According to r2SCAN meta-GGA, GaAl3N4 (space group Pm) (+2.4% shear strain between [100] and [010]) has a m_h* (harmonic average over directions) of 0.797 m₀, an E(ε) − E(0) of 2.193 meV atom⁻¹ and a τ_shear of 2.737 GPa. According to PBEsol+SOC, TeSe (space group P4/mmm) ([110] axis strained uniaxially by -0.75%) has an average volume per atom of 26.4 Å³ per atom. In the lab, CuScO2 (P63/mmc) at ambient pressure shows a volume of 12.77 Å³/atom (50 K, diffraction). According to PBE+D3(BJ), CuScO2 (space group Fm-3m) (under 8 GPa pressure) has an average volume per atom of 9.2 Å³ per atom. According to r2SCAN meta-GGA, TiAl (space group P4/nmm) ([100] axis strained uniaxially by -1.5%) (remark: without LO-TO splitting) has a highest-frequency Γ mode without LO–TO splitting of 292 cm⁻¹. According to HSE06@PBE, MgCdSSe (space group Pmm2) ([010] axis strained uniaxially by +0.5%) has a calculated E_g of 2.55 eV. At the DFT (PBE) level, HgMg2SeTe2 (space group I-4m2) shows an elastic stiffness constant C13 of 31.65 GPa, an elastic stiffness constant C33 of 42.88 GPa, an elastic stiffness constant C44 of 19.34 GPa, a polycrystalline Poisson's ratio ν (Hill average) of 0.336, a polycrystalline longitudinal sound velocity of 3.340 km/s and a transverse sound velocity v_t of the polycrystalline aggregate of 1.659 km/s. At the r2SCAN meta-GGA level, InSb (space group Pmmn) shows an electronic density of states near the Fermi level (within about 0.2 eV) of 0.585 states/eV per atom and a Fermi velocity averaged over the Fermi surface of 8.044 10⁵ m/s. At the DFT (PBEsol) level, Mg2InGa3O8 (space group R-3m) (+1.6% (0001) biaxial strain) shows a calculated direct band gap of 2.503 eV. According to DFT (PBEsol), SrCaZr2O6 (space group Fm-3m) (remark: without LO-TO splitting) has a highest-frequency Γ mode without LO–TO splitting of 867 cm⁻¹. According to r2SCAN meta-GGA, Pt2Mo-type VNi2 (space group Immm) (-1.5% (100) biaxial strain, out-of-plane dimension fixed) (remark: doubtful: the average over energy may be far from the value at the Fermi level itself, and can even change the other way) has an electronic density of states near the Fermi level (within about 0.2 eV) of 0.819 states/eV per atom. In the lab, SnS (orthorhombic, Pnma) shows an electron mass of 0.45 m_e (density-of-states). According to DFT-LDA, TlI-type SnS (remark: doubtful: the gap is so narrow that the bands may be inverted) has a conduction-band effective mass of 0.20 m₀. According to rigid-ion Morse (force field), Li2Si2O5 (space group Ccc2) (+3% (001) biaxial strain) has an E(ε) − E(0) of 11.36 meV atom⁻¹ and an avg. in-plane stress (+ = tension) of 4.914 GPa. At the DFT (PBE) level, TaCr5N6 (space group P-6m2) (at 12 GPa) shows an electronic density of states near the Fermi level (within about 0.4 eV) of 0.637 states/eV per atom. According to vdW-DF2, Sn3Ge2C9 (space group R3m) has an electronic density of states near the Fermi level (within about 0.4 eV) of 0.123 states/eV per atom. At the PBE+D3(BJ) level, SrMgH4 (space group Cmc21) (under 2 GPa pressure) shows a calculated direct band gap of 3.183 eV. Experiment gives unstrained TiO2 (rutile, P42/mnm) a smallest direct gap of 3.2 eV. At the r2SCAN meta-GGA level, rutile TiO2 (-0.75% (001) biaxial strain) shows a calculated direct band gap of 2.219 eV.